H2InN [R3m]; rev-vdW-DF2; volume 13.3 Å³ per atom
orthorhombic P2W, -2% equibiaxial strain in (001); PBEsol; volume 14.1 Å³ per atom [experiment: unstrained P2W (Cmc21): volume 14.64 Å³/atom (diffraction)]
NbPd2 [I4/mmm]; r²SCAN; volume 15.9 Å³ per atom
Co4Si4TaZr [Cmmm]; HSE06; volume 12.7 Å³ per atom
CsAgTe [P-6m2]; r²SCAN; volume 37.8 Å³ per atom
CuTiZr2 [P4/mmm]; HISS; volume 18.9 Å³ per atom
rock-salt PbTe, +2.4% uniaxial strain parallel to [111]; HSE06; volume 34.9 Å³ per atom [experiment: unstrained PbTe (Fm-3m): volume 33.60 Å³/atom (diffraction)]
Ge4SSeTe2 [R3m]; r²SCAN; volume 28.3 Å³ per atom
B2Ni2Zr [I4/mmm]; SevenNet-l3i5 (machine-learned potential); volume 10.6 Å³ per atom
BaNa2P2Sr [P-4m2]; N12; volume 29.7 Å³ per atom
Ba6Bi2Br3Sb [C2/m]; PBEsol; volume 41.0 Å³ per atom
SnGe [P-3m1], +0.8% biaxial strain in the (0001) plane; BEEF-vdW; volume 31.4 Å³ per atom
CdK2NiS4Sr [Cm]; MACE-MPA-0 (machine-learned potential); volume 27.1 Å³ per atom
RbLi2F3 [Immm]; PBEsol; volume 12.2 Å³ per atom
BeMg3SeTe3 [Cm]; r²SCAN; volume 28.9 Å³ per atom
Ag2GeHgSe4 [I-42m]; HSE06; volume 26.7 Å³ per atom
Bi2SSeTe [P21/m]; vdW-DF2; volume 34.7 Å³ per atom
Ba2CaO6Se [Fm-3m]; r²SCAN; volume 13.8 Å³ per atom
N6Ta2TiW3 [P3m1]; r2SCAN+D3(BJ); volume 10.2 Å³ per atom
Ni3O4 [Cmmm]; r2SCAN+rVV10 (remark: not the ground state; doubtful); volume 9.3 Å³ per atom
monoclinic AlNbO4 [C2/m], -1% biaxial strain in the (001) plane; PBEsol; volume 11.6 Å³ per atom
AlAsGaIn2P3 [Cm]; PBE0; volume 23.2 Å³ per atom
AgPd5 [P4/mmm]; r²SCAN; volume 15.3 Å³ per atom
Tl2Te [P-3m1]; HSE06; volume 37.7 Å³ per atom [experiment: Tl2Te (C2/c): volume 32.68 Å³/atom (293 K, diffraction)]
AgSbTe [C2/m]; r2SCAN+D4+SOC; volume 28.2 Å³ per atom
Y3HfO [Pm-3m]; OFR2; volume 21.9 Å³ per atom
Sc2CdIn [Fm-3m]; r2SCAN+SOC; volume 22.0 Å³ per atom
InS [Pnnm], +1% biaxial strain in the (100) plane; r²SCAN; volume 24.8 Å³ per atom [experiment: unstrained InS (Pnnm): volume 23.29 Å³/atom (diffraction)]
Cd3MgSe2Te2 [P3m1]; LDA; volume 30.0 Å³ per atom
SiC [Imm2], -1.5% biaxial strain in the (001) plane; r²SCAN; volume 11.0 Å³ per atom [experiment: unstrained SiC (R3m): volume 10.33 Å³/atom (diffraction)]
Ga2ScZn4Zr [P-6m2]; r²SCAN; volume 16.7 Å³ per atom
Ca2ScSe3 [Immm]; PET-OMAD-S (machine-learned potential); volume 22.9 Å³ per atom